Computed values

Formula, Symmetry, Case, Functional, Remark, Result, experiment
Ga4AsSb3, "Amm2, #38", -1% uniaxial strain along [010], GGA-PBE, -, longest As bond length in the first coordination shell 2.585 Å; average lateral strain 0.240 %, -
Mg2Co3Ni3C2, "Pmmm, #47", -, TPSS, -, electronic density of states near the Fermi level (within about 0.2 eV) 0.532 states/eV per atom, -
MnSiO4, "Cmmm, #65", -0.5% biaxial strain in the (001) plane, GGA-PBE, -, longest Mn bond length in the first coordination shell 1.928 Å; perpendicular strain ε_⊥ along the (001) normal 0.304 %, -
IrPtO4, "Cmmm, #65", -2% uniaxial strain along [100], GGA-PBE, -, atomic volume 11 Å^3/atom, -
NbTaC2, "R-3m, #166", on the lattice of HfTaC2, GGA-PBEsol, -, lowest zone-centre optic mode frequency (negative when imaginary) 80.38 cm⁻¹, -
Li2SnTeO6, "R3, #146", -, SevenNet-l3i5 (machine-learned potential), -, formation energy per atom -1.5 eV per atom, -
CoAgGe2, "Pmn21, #31", -, GGA-PBE, -, atomic volume 17 Å^3/atom, -
Ti4CN, "I-4m2, #119", +0.5% biaxial strain in the (001) plane, PET-MAD-S 1.6 (machine-learned potential), -, E_strained − E_unstrained 0.807 meV/atom; mean biaxial stress (tension positive) 1.984 GPa, -
Pb5C3Ge2, R3m, at 1 GPa, GGA-PBE, -, unit-cell parameter a 3.746 Å; cell parameter along the c axis 57.97 Å; crystal density 8.606 g/cm^3; mean nearest-neighbour (NN) spacing 2.479 Å; minimum first-shell distance around Pb 2.302 Å; longest Pb bond length in the first coordination shell 2.956 Å, -
AgS4Cl, I41/amd, -, GGA-PBEsol, doubtful: the cell's symmetry or starting geometry may have kept it from a lower structure, crystal density 3.172 g/cm^3; mean nearest-neighbour (NN) spacing 2.288 Å; unit-cell parameter a 5.940 Å; cell parameter along the c axis 16.12 Å; average Cl-site bond length (8 nearest neighbors) 3.197 Å, -
LaTiO3, "R-3c, #167", -, GGA-PBEsol, -, electronic density of states near the Fermi level (within about 0.2 eV) 0.449 states/eV per atom, -
MgZnO2, "P3m1, #156", +1.5% uniaxial strain along [11-20], MACE-MPA-0 (machine-learned potential), -, atomic volume 12 Å^3/atom, -
SnGeSi10, Cm, -1.2% biaxial strain in the (001) plane, SevenNet-0 (machine-learned potential), -, E_strained − E_unstrained 2.796 meV/atom; mean biaxial stress (tension positive) -1.789 GPa, -
Fe6HgSi4, "R-3m, #166", -, GGA-PBE, -, atomic volume 13 Å^3/atom, -
As, "P4/mmm, #123", -, r2SCAN+D3(BJ), -, electronic density of states near the Fermi level (within about 0.4 eV) 0.341 states/eV per atom; energy relative to the Pm-3m phase -1.96 meV/atom, -
Sn2GeSe6, "P-31m, #162", +1.2% biaxial strain in the (0001) plane, LDA, without LO-TO splitting, highest Γ-point phonon frequency 252 cm⁻¹, -
Sn4Ge4Se7Te, "Pm, #6", "+3% uniaxial strain along [100], other dimensions held", HSE06@PBE, -, computed minimum direct band gap 1.250 eV, -
Cr3Si-type Mo3Pt, -, -, EAM (force field), -, atomic volume 16 Å^3/atom, volume 15.50 Å³/atom (diffraction)
Mo4Co3Ni5Sn4, "P-43m, #215", -, GGA-PBEsol, -, electronic density of states near the Fermi level (within about 0.4 eV) 1.281 states/eV per atom, -
InTe, -, two-dimensional crystal, HSE, -, EA 3.8 eV, -
SnAlGe2, Pmm2, -, MACE-MPA-0 (machine-learned potential), -, lowest zone-centre optic mode frequency (negative when imaginary) 36.75 cm⁻¹, -
In3Se2S, "Cm, #8", -1% biaxial strain in the (100) plane, PET-OMAD-S+D3(BJ) (machine-learned potential), -, atomic volume 26 Å^3/atom, -
Co3InGaO6, Cm, -, PBE+U, -, max. atomic spin moment m_s 2.670 μB, -
PtNi4Zn5, "C2/m, #12", "+3% uniaxial strain along [100], other dimensions held", GGA-PBEsol, doubtful, electronic density of states at the Fermi level N(E_F) 0.281 states/eV per atom, -
alpha-GeTe, -, "+1.6% biaxial strain in the (11-20) plane, other dimensions held", LDA, -, lowest zone-centre optic mode frequency (negative when imaginary) 86.31 cm⁻¹, -
SnGe3S4, "C2/m, #12", -, AM05, -, atomic volume 20 Å^3/atom, -
LiNbO3-type ZnGeO3, R3c, -, GGA-PBEsol, -, atomic volume 10 Å^3/atom, -
Ge2N2O, Cmc21, +1% biaxial strain in the (001) plane, mBJ, -, average electron effective mass 0.37 m₀, -
Rb2S, "Fm-3m, #225", on the lattice of K2S, LDA, -, G_Hill 5.29 GPa; VRH-averaged elastic modulus E 15.21 GPa; elastic modulus C11 52.21 GPa; elastic modulus C12 33.54 GPa; elastic modulus C44 3.55 GPa, -
Ge3Bi2Te6, R3m, +0.5% biaxial strain in the (0001) plane, LDA, -, electronic density of states near the Fermi level (within about 0.4 eV) 0.251 states/eV per atom; E_strained − E_unstrained 0.303 meV/atom; mean biaxial stress (tension positive) 0.373 GPa, -
Sr2HfZrO6, "I4/m, #87", -, GGA-PBE, -, average electron effective mass 0.67 m₀, -
Al3Ta2N3O4, "I-4m2, #119", -, r²SCAN, -, electronic density of states near the Fermi level (within about 0.4 eV) 0.085 states/eV per atom, -